Computed values

Sc3Ga5BAl3N12 (No. 157), ε_biax = -3% in the (10-10) plane, all other strains zero / r2SCAN meta-GGA / energy relative to the unstrained cell: 29.87 meV/atom / mean in-plane stress, positive in tension: -14.86 GPa
Heusler MnCo2Ge / SCAN / density of states within about 0.2 eV of the Fermi level: 0.317 states/eV per atom / mean Fermi velocity: 5.331 10⁵ m/s / spin polarisation near the Fermi level: 85.27 % / largest spin moment on one atom: 3.189 μB [experimental value: ordered moment = 3.25 μB (for Mn, XMCD)]